Calculated properties

Q: What does GFN1-xTB (tight binding) give for ordered AlP0.5As0.5 [P-4m2]?
A: The V/N is 21 Å³ per atom.

Task: estimate the DFT-r2SCAN result for YSc2In2N5 (yttrium scandium indium nitride) [I4/mmm].
Answer: V/N 13 Å³ per atom

Task: estimate the DFT-PBEsol result for the Mn-Co-Cu-Al compound Mn3CoCu2Al6 [P4/mmm] (pressurized to 20 GPa).
Answer: V/N 11 Å³ per atom

Task: estimate the DFT-PBEsol result for vacancy-ordered double perovskite Rb2TeCl6 [Fm-3m].
Answer: V/N 29 Å³ per atom
Experiment gives it a volume of 29.66 Å³/atom (diffraction).

Task: estimate the PBE+D3(BJ) result for MoSSe [P-6m2] ((0001) biaxial strain, ε = -0.8%).
Answer: V/N 18 Å³ per atom

Task: estimate the DFT-PBEsol result for CdZnSe2 [P-4m2].
Answer: V/N 25 Å³ per atom

Task: estimate the Stillinger-Weber (force field) result for 8H-ZnS [P63mc] (-4.5% biaxial strain in the (0001) plane).
Answer: V/N 19 Å³ per atom
Measurements on unstrained ZnS (8-layer polytype, P63mc) find a volume of 19.71 Å³/atom (diffraction).

Q: What does DFT (LDA) give for ZrTaGe2 (zirconium tantalum germanide) [Pmm2] (pressurized to 10 GPa)?
A: The V/N is 16 Å³ per atom.

Q: What does PET-OMat-S (machine-learned potential) give for wurtzite-stannite Cu2ZnGeS4 [Pmn21]?
A: The V/N is 19 Å³ per atom.

Task: estimate the PET-OMat-S (machine-learned potential) result for GeSnO3 [Amm2] (pressurized to 2.5 GPa).
Answer: V/N 14 Å³ per atom

Task: estimate the MACE-MPA-0 (machine-learned potential) result for lanthanum yttrium oxide [P3m1] (under uniaxial strain of -1% in the [0001] direction).
Answer: V/N 15 Å³ per atom

Q: What does DFT-r2SCAN give for cinnabar-type CdTe [P3221]?
A: The V/N is 31 Å³ per atom.
When CdTe (F-43m) is measured, the volume is 34.01 Å³/atom (diffraction).

Task: estimate the PET-OMat-S (machine-learned potential) result for HfMo2N3 (hafnium molybdenum nitride) [P-6m2] ((10-10) biaxial strain, ε = +1.5%).
Answer: V/N 11 Å³ per atom

Task: estimate the MACE-MPA-0 (machine-learned potential) result for Si5CGe4 [Imm2].
Answer: V/N 19 Å³ per atom

Task: estimate the DFT-r2SCAN result for ordered Ga0.5Al0.5N [P3m1] ((0001) biaxial strain, ε = -1.6%).
Answer: V/N 11 Å³ per atom

Task: estimate the DFT-r2SCAN result for ordered Si0.5Ge0.5 [R3m].
Answer: V/N 21 Å³ per atom